First-principles data

In2Ga3AlAs6 in P-4m2, Sn substituting for Ga (site 2 of 2), 1 in 6 by r²SCAN => theoretical widest DOS gap near the Fermi level E_F 0.420 eV, theoretical energy separation between the highest filled and lowest empty states 0.000 eV
Rb2TeO4 in I4/mmm, tetragonal by GGA-PBEsol => theoretical widest DOS gap near the Fermi level E_F 1.203 eV, theoretical energy separation between the highest filled and lowest empty states 1.203 eV
ordered Cd0.125Hg0.25Zn0.625S in P3m1, trigonal, Se_S (site 5 of 8), 1 out of 24 by HSE => theoretical widest DOS gap near the Fermi level E_F 1.425 eV, theoretical energy separation between the highest filled and lowest empty states 1.425 eV
Y3AlO6 in R-3, rhombohedral, Y_i[0], 40 atoms per supercell by HSE12 => theoretical widest DOS gap near the Fermi level E_F 4.395 eV, theoretical energy separation between the highest filled and lowest empty states 1.272 eV, net spin magnetisation per cell 1 μ_B, maximum spin magnetic moment on a single atom 0.076 μ_B
NbBr2I2 in Immm, orthorhombic by r2SCAN+D3(BJ) => theoretical widest DOS gap near the Fermi level E_F 1.056 eV, theoretical energy separation between the highest filled and lowest empty states 1.056 eV
LuBiO3 in R3c, rhombohedral, Sb_Bi, 25% Sb substitution by LDA => theoretical widest DOS gap near the Fermi level E_F 3.047 eV, theoretical energy separation between the highest filled and lowest empty states 3.047 eV
α-PbO2 in Pbcn, Pt substituting for Pb, 1 in 8 by HSE => theoretical widest DOS gap near the Fermi level E_F 0.217 eV, theoretical energy separation between the highest filled and lowest empty states 0.106 eV [observed: undoped PbO2 (β, P42/mnm): optical gap = 1.7 eV]
tetragonal PbTiO3 in P4mm, P substituting for Pb, 1 in 8 by HISS => theoretical widest DOS gap near the Fermi level E_F 2.732 eV, theoretical energy separation between the highest filled and lowest empty states 0.671 eV, net spin magnetisation per cell 1 μ_B, maximum spin magnetic moment on a single atom 0.325 μ_B
ordered Cs2K0.5Li0.5FeF6 in R-3m, rhombohedral, Mn_Fe, 1 out of 4 by HSE (remark: doubtful) => theoretical widest DOS gap near the Fermi level E_F 3.753 eV
Na2AgPO4 in I-42m, tetragonal, Na_Ag[0], 32 atoms per supercell by GGA-PBEsol => theoretical widest DOS gap near the Fermi level E_F 1.627 eV, theoretical energy separation between the highest filled and lowest empty states 1.627 eV
AlPSe3 in C2/m, monoclinic, Si_P, 1 out of 6 by HSE06+D3(BJ) => theoretical widest DOS gap near the Fermi level E_F 0.847 eV, theoretical energy separation between the highest filled and lowest empty states 0.000 eV
AgNCO in P21/m, neutral O vacancy, 32-atom cell by rVV10 (remark: doubtful: it relaxed to a cell whose proportions differ from the given one's by over 8%) => theoretical widest DOS gap near the Fermi level E_F 2.107 eV, theoretical energy separation between the highest filled and lowest empty states 2.107 eV
Li2ClBr in P-4m2, neutral Br-on-Cl antisite, 32-atom cell by r²SCAN => theoretical widest DOS gap near the Fermi level E_F 5.939 eV, theoretical energy separation between the highest filled and lowest empty states 5.939 eV
wolframite-type NiMoO4 in P2/c, Si substituting for Mo, 1 in 4 by HSEsol (remark: not the ground state) => theoretical widest DOS gap near the Fermi level E_F 1.037 eV, theoretical energy separation between the highest filled and lowest empty states 0.717 eV, net spin magnetisation per cell 6 μ_B, maximum spin magnetic moment on a single atom 1.687 μ_B [observed: undoped NiMoO4 (P2/c): band gap = 1.7 eV (polycrystal, 295 K, optical reflectance edge)]
clinopyroxene MgGeO3 in C2/c, monoclinic, Zn_Mg (site 1 of 2), 1 out of 8 by DD-r2SCANH => theoretical widest DOS gap near the Fermi level E_F 6.324 eV, theoretical energy separation between the highest filled and lowest empty states 6.324 eV [observed: undoped MgGeO3 (Pbca): optical gap = 5.68 eV (polycrystal, 295 K, diffuse reflectance)]
Cd2HgTe3 in C2, monoclinic, substitutional vanadium impurity at the cadmium site, 12.5% V substitution by HISS => theoretical widest DOS gap near the Fermi level E_F 1.734 eV, theoretical energy separation between the highest filled and lowest empty states 1.734 eV, net spin magnetisation per cell 3 μ_B, maximum spin magnetic moment on a single atom 2.830 μ_B
Na2In2GeSe6 in Cc by HSE => theoretical widest DOS gap near the Fermi level E_F 2.492 eV, theoretical energy separation between the highest filled and lowest empty states 2.492 eV [observed: band gap = 2.47 eV (powder, UV-vis-NIR diffuse reflectance)]
Hf2SnGeO8 in P2/m, neutral O vacancy (next to 1 Ge and 2 Hf), 24-atom cell by r2SCAN+D3(BJ) => theoretical widest DOS gap near the Fermi level E_F 1.911 eV, theoretical energy separation between the highest filled and lowest empty states 1.911 eV
SrAl4O7 in C2/c, monoclinic, In_Al (site 1 of 2), 1 out of 16 by HSE => theoretical widest DOS gap near the Fermi level E_F 5.314 eV, theoretical energy separation between the highest filled and lowest empty states 5.314 eV [observed: SrAl4O7 (C2/c): optical gap = 5.11 eV (powder, doped with 15% Dy3+, combustion synthesis, UV absorption)]
MgGa2GeN4 in I-42m, tetragonal by GGA-PBEsol => theoretical widest DOS gap near the Fermi level E_F 2.088 eV, theoretical energy separation between the highest filled and lowest empty states 2.088 eV
MgVO3 in Cmcm, orthorhombic, Zn_V, 25% Zn substitution by LAK => theoretical widest DOS gap near the Fermi level E_F 1.327 eV, theoretical energy separation between the highest filled and lowest empty states 0.699 eV
Cd3HgZn3S7 in R3m, neutral Cd-on-Zn antisite (site 3 of 3), 42-atom cell by HISS => theoretical widest DOS gap near the Fermi level E_F 2.093 eV, theoretical energy separation between the highest filled and lowest empty states 2.093 eV
MgCd2Zn2O5 in Cm by SOGGA11 => theoretical widest DOS gap near the Fermi level E_F 0.622 eV, theoretical energy separation between the highest filled and lowest empty states 0.622 eV
Ba2MgP2 in Ibam, orthorhombic, Mg_i[0], 30 atoms per supercell by r2SCAN+SOC => theoretical widest DOS gap near the Fermi level E_F 1.210 eV, theoretical energy separation between the highest filled and lowest empty states 0.000 eV